Computed values

Formula & Space group & Case & Functional & Remark & Result & experiment \\
\hline
Hf3SnO8 & P-4m2 & - & PBE & - & conduction-band effective mass 0.44 mₑ & - \\
alpha-cristobalite silicon(IV) oxide & - & (001)-plane biaxial strain: -0.75% & PBEsol & without LO-TO splitting & highest phonon wavenumber at q = 0 (without LO–TO splitting) 1181 1/cm & unstrained SiO2 (P41212): highest zone-centre phonon 1196 cm⁻¹ (powder, infrared spectroscopy) \\
ordered PtS$_{0.5}$Se$_{1.5}$ & P2/m & - & SevenNet-l3i5 (machine-learned potential) & doubtful: it includes the strain energy of another functional's geometry & heat of formation -0.4 eV atom⁻¹ & - \\
epsilon-bismuth sesquioxide & Pccn & - & PBE+D3(BJ) & doubtful & unit-cell parameter b 12.76 Å & a = 4.955, b = 12.73, c = 5.585 Å (293 K, diffraction, on the paper's own axes) \\
ordered W$_{0.5}$Mo$_{0.5}$S$_2$ & P$\bar{6}$m2 & (0001)-plane biaxial strain: -2% & PBE+D3(BJ) & - & a-axis lattice constant 3.088 Å; lattice constant c 12.18 Å; mass per unit volume 6.736 g/cm^3; ⟨d$_{NN}$⟩ 2.391 Å; smallest first-neighbour distance of molybdenum 2.387 Å; maximum first-shell Mo–neighbour separation r$_{max}$ 2.387 Å & - \\
PbZnBiCl & P$\bar{6}$m2 & - & LDA & - & V/N 26 Å3/atom & - \\
ScTaN$_2$ & P6$_3$/mmc & +2.25% shear deformation between [11$\bar{2}$0] and [0001] & WC & - & calculated bandgap energy 0.0 eV & - \\
ordered HgSe$_{0.5}$Te$_{0.5}$ & R$\bar{3}$m & - & LDA & - & mean density of states in a window of roughly ±0.2 eV centred on E$_F$ 0.524 states/eV per atom; Fermi velocity averaged over the Fermi surface 6.470 10⁵ m/s & - \\
TiPtSe2Te2 & - & sheet, +1% uniaxial strain along a shortest lattice vector & r2SCAN & doubtful & vacuum work function 4.4 eV & - \\
beta-gallium monosulfide & P6$_3$/mmc & - & LDA & - & calculated direct band gap 1.720 eV & smallest direct gap 3.05 eV (hexagonal) \\
LuNi$_2$Si$_2$ & I4/mmm & -3% equibiaxial strain in (001), other strain components zero & PBEsol & - & mean density of states in a window of roughly ±0.2 eV centred on E$_F$ 0.638 states/eV per atom; strain energy per atom 27.52 meV atom⁻¹; mean in-plane stress σ$_∥$ (positive = tensile) -10.99 GPa & - \\
AlTi$_2$VO$_8$ & I$\bar{4}$ & - & PBE & - & V/N 10 Å3/atom & - \\
InCu$_7$O$_4$ & P2/m & - & PBE & - & V/N 15 Å3/atom & - \\
herzenbergite (stannous sulfide) & - & - & HSE06 & - & calculated direct band gap 1.538 eV & smallest direct gap 1.3 eV (orthorhombic, bulk) \\
ordered Sn$_{0.25}$Si$_{0.75}$C & P$\bar{4}$3m & (111)-plane biaxial strain: +1% & PBEsol & - & m$_h$* (harmonic average over directions) 0.607 mₑ; strain energy per atom 3.459 meV atom⁻¹; mean in-plane stress σ$_∥$ (positive = tensile) 4.792 GPa & - \\
bismuth antimonate & Cmmm & (001)-plane biaxial strain: -1.6% & PBEsol & - & a-axis lattice constant 7.026 Å; unit-cell parameter b 7.223 Å; lattice constant c 3.316 Å; mass per unit volume 7.790 g/cm^3; ⟨d$_{NN}$⟩ 2.045 Å; smallest first-neighbour distance of bismuth 2.286 Å & - \\